| compound | space group | case | experimental value | theory | remark | result |
|---|---|---|---|---|---|---|
| trigonal MoCs₂I₃Br₃ | P3m1 | 1 + 1 superlattice | - | SCAN | - | DOS near EF (about ±0.4 eV) 0.468 states/eV per atom; spin polarization near the Fermi level 80.32 %; maximum local spin moment 1.896 μB |
| orthorhombic ordered Rb₀.₅K₀.₅O | Aem2 | 1 + 1 superlattice | - | PBEsol+D3(BJ) | - | strong-absorption onset (α = 10 μm⁻¹) 3.277 eV; power reflection coefficient at 589 nm 8.019 %; refractive index n (λ = 589 nm) 1.790; Im(ñ) at 589 nm 0.000; refractive index n (λ = 193 nm) 1.830; Im(ñ) at 193 nm 0.362 |
| tetragonal ordered MnAl₀.₅Ga₀.₅ | P4/mmm | - | - | rVV10 | - | magnetic moment 1.16 μB per atom |
| monoclinic Ni₂Fe₂V | C2/m | - | - | vdW-DF2 | not the ground state; doubtful | DOS near EF (about ±0.4 eV) 1.313 states/eV per atom; spin polarization near the Fermi level -9.32 %; maximum local spin moment 1.616 μB |
| hexagonal PbSn₂GaIr₄ | P6̄m2 | 1 + 1 superlattice | - | HSE | doubtful: it includes the strain energy of another functional's geometry | formation energy -0.19 eV atom⁻¹ |
| monoclinic ordered PdPbSe₀.₅S₀.₅ | P2₁ | 4 + 4 superlattice | - | r²SCAN | - | formation energy -0.42 eV atom⁻¹ |
| neptunyl difluoride (NpO₂F₂) | - | free-standing 2D crystal, two layers, parallel, O over F | - | HSE03 | - | calculated energy band gap 3.20 eV |
| Zr2ZnN | Cmcm | - | - | HSE | doubtful: it includes the strain energy of another functional's geometry | formation energy -1.11 eV atom⁻¹ |
| In2BiAs | P-4m2 | - | - | PET-MAD-S 1.6 (machine-learned potential) | - | cell volume per atom 33.1 Å^3/atom |
| tetragonal Cu₃NiPt₂Pd₂ | P4mm | 1 + 1 superlattice | - | EAM (force field) | - | θD from elastic constants 275.7 K |
| monoclinic HfSc₃ | P2₁/m | - | - | PET-OMAD-S (machine-learned potential) | - | cell volume per atom 22.9 Å^3/atom |
| rhombohedral BiCsTe₂ | R3m | - | - | rMS-RPBEl | - | average electron effective mass 0.16 m_0 |
| monoclinic ordered CaHf₀.₅Ti₀.₅Sb₂ | P2/m | 1 + 1 superlattice | - | r²SCAN | - | calculated energy band gap 0.00 eV |
| orthorhombic ordered Hf₀.₅Ti₀.₅I₂.₅Br₀.₅ | Amm2 | 2 + 2 superlattice | - | DFT-LDA | doubtful: the k-mesh, or the interpolation on it, may be too coarse | spin polarization near the Fermi level 40.59 %; maximum local spin moment 0.506 μB |
| Hf4Au2AlIn | P4/nmm | 2 + 2 superlattice | - | SOGGA | - | cell volume per atom 18.7 Å^3/atom |
| tetragonal plumbous oxide | - | - | band gap = 1.9 eV (litharge (α, tetragonal)) | r2SCAN+D3(BJ) | - | calculated energy band gap 1.56 eV |
| tetragonal ordered Fe₃Si₀.₅Ge₀.₅ | P4̄m2 | 2 + 2 superlattice | - | HSE | - | calculated energy band gap 0.00 eV |
| GaTeSiAs | - | sheet, two layers, turned 180°, Te over Si | - | PBEsol+D3(BJ) | doubtful | electron affinity χ 4.63 eV |
| tetragonal Y₆AlMgC₂ | P4/mmm | 2 + 2 superlattice | - | GGA-PBEsol | - | DOS near EF (about ±0.4 eV) 0.739 states/eV per atom |
| orthorhombic RhW | Pmma | - | - | PET-OMat-S (machine-learned potential) | - | formation energy -0.18 eV atom⁻¹ |
| hexagonal ordered NbTaAl₀.₅Ga₀.₅ | P6̄m2 | 1 + 1 superlattice | - | GGA-PBEsol | - | cell volume per atom 16.6 Å^3/atom |
| monoclinic ordered ZrSi₀.₅Ge₀.₅ | P2₁/c | 2 + 2 superlattice | - | r²SCAN | - | ρ_calc 6.456 g/cm^3; average nearest-neighbor distance 2.628 Å; unit-cell parameter a 7.711 Å; cell parameter along the b axis 5.358 Å; length of lattice vector c 7.050 Å; interaxial angle β in the conventional cell 90.02 deg |
| rhombohedral InCdZn₂Ca₂Ba | R3m | 1 + 1 superlattice | - | PET-MAD-S 1.6 (machine-learned potential) | - | cell volume per atom 30.0 Å^3/atom |
| rhombohedral AlZn₂La₂Ca₂ | R3̄m | 2 + 2 superlattice | - | r2SCAN+SOC | doubtful: it includes the strain energy of another functional's geometry | formation energy -0.17 eV atom⁻¹ |
| Pd2Pt2SiGe | P3m1 | 1 + 1 superlattice | - | GGA-PBEsol | - | formation energy -0.60 eV atom⁻¹ |
| TaNi3AlGa | Pmmm | 1 + 1 superlattice | - | r²SCAN | - | calculated energy band gap 0.00 eV |
| wolfram (W) | - | - | volume = 15.85 Å³/atom (diffraction) | WC | - | cell volume per atom 15.8 Å^3/atom |
| tetragonal AuCoCaSiGe | P4̄m2 | 2 + 2 superlattice | - | r²SCAN | - | DOS near EF (about ±0.4 eV) 0.419 states/eV per atom; spin polarization near the Fermi level -9.22 %; maximum local spin moment 1.544 μB |
| orthorhombic CuAg | Cmmm | - | - | WC | - | DOS near EF (about ±0.4 eV) 0.279 states/eV per atom |
| Co2Ni | Pnma | - | - | EAM (force field) | - | θD from elastic constants 420.1 K |
| LiNaTaNbSe6 | Cm | 1 + 1 superlattice | - | r²SCAN | - | directionally averaged hole effective mass (harmonic mean) 0.834 m_0 |
| Ti4CrMoCo2 | Pmma | 2 + 2 superlattice | - | GGA-PBEsol | - | ρ_calc 7.025 g/cm^3; average nearest-neighbor distance 2.563 Å; unit-cell parameter a 4.241 Å; cell parameter along the b axis 6.006 Å; length of lattice vector c 8.487 Å; average distance from Cr to its 8 nearest neighbors 2.598 Å |